Q: What does DFT (PBEsol) give for YScGa2N4 in P4/mmm?
A: The volume is 11.5 Å³/atom.

Task: estimate the PET-OMAD-S (machine-learned potential) result for tetragonal KNaAl2Te4 in I422, No. 97 (ε_[001] = -3%, uniaxial).
Answer: volume 29.0 Å³/atom

Q: What does r2SCAN meta-GGA give for wurtzite SiGe in P63mc?
A: The lowest optical phonon at the zone centre (negative if imaginary) is 76.88 cm⁻¹.

Q: What does DFT-LDA give for tetragonal RbN2 in I4/mmm, No. 139?
A: The volume is 19.3 Å³/atom.

Q: What does PBE+D3(BJ) give for monoclinic Sn4S7Se in Cm, No. 8 (ε_[001] = +2%, uniaxial)?
A: The mean electron effective mass is 0.39 m_e.

Q: What does PET-OMAD-S (machine-learned potential) give for triclinic SnGeSi2O8 in P1, No. 1 (under biaxial strain of -2.4% in the (001) plane)?
A: The energy relative to the unstrained cell is 1.739 meV/atom and the mean in-plane stress, positive in tension is -0.770 GPa.

Task: estimate the PBE+D3(BJ) result for trigonal In3GaSe3S in P3m1, No. 156 (under 4 GPa pressure).
Answer: calculated smallest direct gap 0.596 eV

Q: What does PBE+D3(BJ) give for trigonal W3ReS4Se4 in P3m1, No. 156 (under 4 GPa pressure)?
A: The volume is 17.3 Å³/atom.

Task: estimate the HSE06@PBE result for InGaAlP3 in P3m1 (-0.75% uniaxial strain along [1-100]).
Answer: calculated smallest direct gap 1.736 eV

Q: What does rVV10 give for HgGe2Br6 in P-3m1?
A: The lowest optical phonon at the zone centre (negative if imaginary) is 16.64 cm⁻¹.

Q: What does DFT (PBE) give for tetragonal LaBiAl2O6 in I-42m, No. 121?
A: The formation energy is -2.69 eV/atom.

Task: estimate the rVV10 result for MnCl3 in R3.
Answer: net magnetic moment 0.25 μB/atom

Q: What does PBE+D3(BJ) give for beta-InSe in P63/mmc (at 0.5 GPa)?
A: The calculated band gap is 0.42 eV.
Experimentally, InSe (P63/mmc) at ambient pressure has a band gap of 1.34 eV (single crystal, 17 K, optical absorption edge).

Task: estimate the DFT (PBE) result for tetragonal tungsten disilicide (under biaxial strain of -1.2% in the (001) plane).
Answer: density of states within about 0.2 eV of the Fermi level 0.097 states/eV per atom, energy relative to the unstrained cell 6.412 meV/atom and mean in-plane stress, positive in tension -6.334 GPa

Task: estimate the PET-OMAD-S+D3(BJ) (machine-learned potential) result for trigonal GaAl2Sb3 in P3m1, No. 156 (under biaxial strain of +0.8% in the (10-10) plane).
Answer: volume 28.3 Å³/atom

Q: What does revTPSS give for Sn2GeSi in Pmm2 (remark: doubtful)?
A: The density of states within about 0.2 eV of the Fermi level is 0.061 states/eV per atom.

Q: What does DFT (PBE) give for V6Ni16As7 in Fm-3m?
A: The lattice constant a is 11.29 Å.

Q: What does DFT (PBEsol) give for tetragonal SrAl2ZrO6 in P4/mmm, No. 123 (under 6 GPa pressure)?
A: The volume is 9.7 Å³/atom.

Q: What does r2SCAN meta-GGA give for rhombohedral CdZn4SSe4 in R3m, No. 160?
A: The hole mass (harmonic mean over directions) is 0.401 m_e.

Task: estimate the DFT (PBEsol) result for tetragonal Ti2CoCu in P4/mmm, No. 123.
Answer: lattice constant a 2.925 Å, lattice constant c 6.217 Å, density 6.812 g/cm³, mean distance to the nearest neighbour 2.566 Å, shortest distance from Cu to its first shell of neighbours 2.632 Å and longest distance from Cu to its first shell of neighbours 3.109 Å

Q: What does DFT (PBE) give for trigonal BaNa2S2 in P-3m1, No. 164?
A: The calculated band gap is 2.95 eV.

Q: What does HSE06 hybrid DFT give for cubic KEuHfWO6 in F-43m, No. 216?
A: The largest spin moment on one atom is 6.866 μB.

Q: What does DFT (PBEsol) give for ZrTi3Ge4Si4 in C2 (+1% uniaxial strain along [001])?
A: The volume is 15.3 Å³/atom.

Q: What does DFT (PBE) give for orthorhombic TiTaSi4 in F222, No. 22 (under biaxial strain of -1.5% in the (001) plane)?
A: The longest distance from Ta to its first shell of neighbours is 2.783 Å and the strain normal to the (001) plane is 0.605 %.

Task: estimate the DFT (PBE) result for a sheet of YInSe2Cl2 (on the lattice of YInTe2Cl2) (remark: doubtful).
Answer: hole mass (harmonic mean over directions) 2.840 m_e

Q: What does MS2 give for cubic gallium(III) nitride?
A: The hole mass (harmonic mean over directions) is 0.306 m_e.
In experiments on GaN (P63mc), the hole mass is 0.6 m_e (density-of-states).

Q: What does PET-OMat-S (machine-learned potential) give for hcp aluminum (remark: without LO-TO splitting)?
A: The highest zone-center phonon frequency is 286 cm-1.

Task: estimate the SevenNet-0 (machine-learned potential) result for tetragonal YSi2TaO8 in I-4m2, No. 119.
Answer: lowest optical phonon at the zone centre (negative if imaginary) 127.1 cm⁻¹

Task: estimate the r2SCAN meta-GGA result for Ga3AlN4 in C2/m.
Answer: mean distance from the Ga site to its 6 nearest neighbours 2.101 Å

Task: estimate the DFT (PBE) result for trigonal Nb5WC3B3 in P3m1, No. 156 (under 7.5 GPa pressure).
Answer: density of states within about 0.4 eV of the Fermi level 0.431 states/eV per atom

Q: What does PBE+U give for CaCr2P2O10 in Fddd?
A: The lattice constant a is 7.250 Å, the lattice constant b is 11.65 Å and the lattice constant c is 15.90 Å.

Task: estimate the HSE06@PBE result for In2GaAlS6 in P-6m2 (at 1 GPa).
Answer: calculated band gap 1.27 eV